First-principles data

PBEsol predicts that Al2AgPtTi2 (space group P-6m2) has a formation enthalpy of -0.56 eV per atom. HSE06 gives Mo4W3Ta4 (space group C2/m) (remark: doubtful: it includes the strain energy of another functional's geometry) a formation enthalpy of -0.10 eV per atom. r2SCAN gives Co6TiTa (space group Pmm2) (remark: doubtful) a formation enthalpy of -0.12 eV per atom. PBEsol predicts that BiCu6SbTe8 (space group Amm2) has a formation enthalpy of -0.03 eV per atom. PBEsol gives BiMg2KRbSb (space group Imm2) a formation enthalpy of -0.54 eV per atom. SOGGA predicts that Ti3Ta (space group Imm2) (remark: doubtful: it includes the strain energy of another functional's geometry) has a formation enthalpy of 0.08 eV per atom. r²SCAN+rVV10 gives ZrGe2O6 (space group P-31m) a formation enthalpy of -2.52 eV per atom. PBEsol gives SnGe3 (space group C2) a formation enthalpy of 0.03 eV per atom. LDA predicts that NbRb2I6 (space group Fm-3m) has a formation enthalpy of -1.28 eV per atom. PBEsol predicts that Ge2Si5C (space group I-4) has a formation enthalpy of 0.08 eV per atom. PBEsol predicts that SnIn2Cu6Sb (space group Pmm2) has a formation enthalpy of 0.06 eV per atom. MACE-MPA-0 (machine-learned potential) gives ordered Hf2.5Ti0.5ZrO (space group I4/mmm) a formation enthalpy of -1.09 eV per atom. PBEsol+D3(BJ) gives Bi2SnIn2 (space group C2/m) (remark: doubtful: it includes the strain energy of another functional's geometry) a formation enthalpy of -0.01 eV per atom. LDA predicts that Sc2SiS (space group R-3m) (remark: doubtful: it includes the strain energy of another functional's geometry) has a formation enthalpy of -1.44 eV per atom. PBEsol gives CoFe5Mn2 (space group R3m) a formation enthalpy of 0.04 eV per atom. PBEsol gives ZrLa2CaO6 (space group P21/c) a formation enthalpy of -3.44 eV per atom. r2SCAN gives Na2KP (space group Pmmn) a formation enthalpy of -0.41 eV per atom. LDA gives USn3 (space group Pm-3m) (remark: not the ground state; doubtful: it includes the strain energy of another functional's geometry) a formation enthalpy of -0.12 eV per atom. In the lab, it shows a formation enthalpy of -96.6 kJ/mol (298 K). HSE06 gives titanite-type AlCaSiO4F a formation enthalpy of -3.28 eV per atom. Experiment gives AlCaSiO4F (C2/c) a formation enthalpy of -2733 kJ/mol (298.15 K, thermodynamic retrieval using the calorimetric entropy). r2SCAN predicts that KHBr2 (space group I4/mcm) has a formation enthalpy of -1.24 eV per atom. MS2 predicts that HfCu2S3 (space group P21/m) (remark: doubtful: it includes the strain energy of another functional's geometry) has a formation enthalpy of -0.87 eV per atom. r2SCAN gives ordered CdS0.8Se0.2 (space group I-4) a formation enthalpy of -0.81 eV per atom. r²SCAN+rVV10 gives Zn2Au3Cu3Y8 (space group I4/mmm) a formation enthalpy of -0.54 eV per atom. mBEEF predicts that RaF2 (space group Fm-3m) (remark: doubtful: it includes the strain energy of another functional's geometry) has a formation enthalpy of -4.10 eV per atom.